Computed values

[r²SCAN] RhSbO₄ [P2/c]: ρ_calc = 7.25 g/cc, formation energy with respect to competing phases = 37 meV atom⁻¹, cohesive energy = 4.49 eV/atom
[GGA-PBE] KOs2O6 [Fm-3m]: ρ_calc = 7.57 g/cc, formation energy with respect to competing phases = 91 meV atom⁻¹, cohesive energy = 5.18 eV/atom, electronic density of states at the Fermi level N(E_F) = 0.47 per eV per atom
[r²SCAN] Rh₂CeSi [Cmcm] (remark: the magnetic order is undecided): largest atomic magnetic moment = 0.78 Bohr magnetons, spontaneous magnetization = 0.00 T, magnitude of the spin polarization at the Fermi level = 0.0 %, energy advantage of parallel spin alignment over the best alternative arrangement = -2 meV per magnetic atom
[r²SCAN] pyrochlore Hg₂Sb₂O₇: ρ_calc = 8.94 g/cc, formation energy with respect to competing phases = -58 meV atom⁻¹, cohesive energy = 3.53 eV/atom
[r²SCAN] CrMoP [Pnma]: average volume per atom = 13.0 Å³ per atom
[r²SCAN] AlGaGe₂Te₂ [P2₁/m]: magnetic moment = 0.00 μB per atom
[r2SCAN+U] Fe₂CaSiO₆ [C2]: largest atomic magnetic moment = 3.98 Bohr magnetons, spontaneous magnetization = 0.00 T, energy advantage of parallel spin alignment over the best alternative arrangement = -159 meV per magnetic atom
[r²SCAN] Ga₃Mg₄Sc₂ [Amm2]: average volume per atom = 19.9 Å³ per atom
[GGA-PBE] ZrSiSb [P4/nmm], compare: mixture: volume per atom (PBE) = 20.49 Å³ per atom, energy of formation calculated with the PBE functional = -0.599 eV/atom
[G0W0 with the Bethe-Salpeter equation (from r2SCAN)] Zn₂KPS [I4mm]: energy of the lowest-lying direct excitonic state at the G₀W₀+BSE level = 3.00 eV, calculated binding energy of the exciton associated with the optical gap = 0.22 eV
[r²SCAN] Al₆ThCa₂ [P6/mmm]: enthalpy of formation = -0.33 eV/atom
[r2SCAN+U] Cd3Mn2O5 [C2/m]: formation energy with respect to competing phases = 21 meV atom⁻¹, electronic density of states at the Fermi level N(E_F) = 0.01 per eV per atom
[GGA-PBE] Cs3NaSn4 [Cmcm]: enthalpy of formation = -0.32 eV/atom
[r2SCAN+rVV10] Tl2CaTe2 [R-3m]: magnetic moment = 0.00 μB per atom
[r2SCANh] K3Na(NO3)4 [R3]: ρ_calc = 2.25 g/cc, formation energy with respect to competing phases = 18 meV atom⁻¹
[r²SCAN] Mn2Cu5Zn [P4/mmm]: ρ_calc = 8.18 g/cc, cohesive energy = 3.46 eV/atom, electronic density of states at the Fermi level N(E_F) = 0.38 per eV per atom
[GGA-PBE] TbB4 [P4/mbm]: average volume per atom = 10.2 Å³ per atom; vs observed: volume = 10.22 Å³/atom (diffraction)
[r2SCAN with spin-orbit coupling] In2HfCl6 [Fm-3m]: ΔE_valley (VBM, r2SCAN) = 0.000 meV
[HSE] LiVO2 [I41/a]: calculated VBM–CBM gap = 2.68 eV
[r²SCAN] AgCsF₅ [P4/mmm]: largest atomic magnetic moment = 0.12 Bohr magnetons, spontaneous magnetization = 0.00 T, energy advantage of parallel spin alignment over the best alternative arrangement = -3 meV per magnetic atom
[r2SCAN with spin-orbit coupling] K2TlBiCl6 [Pc]: r²SCAN band gap including spin–orbit coupling = 3.24 eV
[GGA-PBE] RhBiTe [P2₁3]: average volume per atom = 24.0 Å³ per atom
[r²SCAN] CaLa2ZrO6 [Ibca]: magnetic moment = 0.00 μB per atom
[r²SCAN] CrVF5 [C2/c]: average volume per atom = 13.0 Å³ per atom
[GGA-PBE] CoFe₂ [I4/mcm]: ρ_calc = 7.73 g/cc, formation energy with respect to competing phases = 265 meV atom⁻¹, cohesive energy = 4.74 eV/atom, electronic density of states at the Fermi level N(E_F) = 1.10 per eV per atom
[r²SCAN] Sn₃La₂Ca₂ [I2₁3]: enthalpy of formation = -0.75 eV/atom
[GGA-PBE] V₁₁MgH₈ [P4/mmm]: average volume per atom = 9.3 Å³ per atom
[r²SCAN] Ni₂Mg₃Cu₂O₈ [P1̄]: energy advantage of parallel spin alignment over the best alternative arrangement = -10 meV per magnetic atom
[r²SCAN] EuH4B2O2 [P1]: magnetic moment = 0.78 μB per atom
[r²SCAN] AlCo₄Fe₃ [Im3̄m]: magnetic moment = 1.86 μB per atom
[r2SCAN+rVV10] TlF [I-43d]: magnetic moment = 0.00 μB per atom
[r²SCAN] InCd₃RbO₅ [P2/m]: ρ_calc = 7.28 g/cc, formation energy with respect to competing phases = 21 meV atom⁻¹, cohesive energy = 3.48 eV/atom